When hexagonal Zr₂NiP₂ in P6₃/mmc, No. 194 is calculated with PBE, the net moment is 0.00 μB/atom.
When KFeSe2 in C2/c is calculated with r2SCAN+rVV10, the net moment is 0.00 μB/atom.
We ran r2SCAN on Ba4CoTaO8 in Cmmm and found that its net moment is 0.00 μB/atom.
When Bi2RuFeO6 in P4/mmm is calculated with LDA, the net moment is 0.53 μB/atom.
We ran r2SCAN on rhombohedral Sr₃MnSnO₆ in R3̄c, No. 167 and found that its net moment is 0.00 μB/atom.
When cubic NiFe in Pm3̄m, No. 221 is calculated with PBEsol, the net moment is 1.73 μB/atom. In the lab, NiFe (alloy, Fm-3m) shows a saturation moment per atom of 1.64 μB (magnetic induction).
We ran r2SCAN on CdCl2-type NiCl₂ (-3% biaxial strain in the (0001) plane) and found that its net moment is 0.67 μB/atom.
When monoclinic CrPd₃Co₂O₆ in C2/m, No. 12 (+1.5% biaxial strain in the (001) plane, other dimensions held) is calculated with PBEsol, the net moment is 0.25 μB/atom.